Simulation summary

GGA-PBEsol predicts that Zn2Ru2LaC in P4/mmm, No. 123 has a frequency of the lowest Γ-point optical mode (negative values denote imaginary frequencies) of 115.6 1/cm.
r²SCAN predicts that TaZrSr2O6 in Fm-3m, No. 225 (-0.5% axial strain in the [110] direction) has a volume per atom of 13.7 Å^3/atom.
HSE predicts that CdPb4Se5 in I4/mmm, No. 139 has a calculated minimum direct band gap of 1.101 eV and a median optical transition energy of 3.163 eV.
PET-OMat-S (machine-learned potential) predicts that Pd2Ni3Co3 in Pmmm, No. 47 has a frequency of the lowest Γ-point optical mode (negative values denote imaginary frequencies) of 108.0 1/cm.
HSE gives Ti2ZrPbO7 in P21/m, No. 11 (at the lattice parameters of PbHf2ZrO7) a calculated minimum direct band gap of 4.183 eV.
HSE gives palmierite-type Nb2Ba3O8 (at 1.5 GPa) a volume per atom of 17.1 Å^3/atom. Experiment gives Nb2Ba3O8 (R-3m) at ambient pressure a volume of 17.29 Å³/atom (diffraction).
GGA-PBEsol gives Sc2AsTe in R-3m, No. 166 (+1% axial strain in the [11-20] direction) a volume per atom of 22.2 Å^3/atom.
PET-OMat-S (machine-learned potential) gives Cu9Pd2Pt in P4/mmm, No. 123 a frequency of the lowest Γ-point optical mode (negative values denote imaginary frequencies) of 74.10 1/cm.
HSE predicts that CaSrBa2Se3S in P1, No. 1 has a volume per atom of 31.5 Å^3/atom.
GGA-PBEsol predicts that TaTi3P4 in C2 (at 8 GPa) has a density of states within about 0.2 eV of the Fermi energy of 0.887 states/eV per atom.
HSE predicts that Ta5VRhNi in P1 (P1 order with 58% unlike pairs) has a calculated band gap of 0.00 eV.
r²SCAN predicts that CoTi4Se8 in C2/m, No. 12 has a volume per atom of 20.4 Å^3/atom.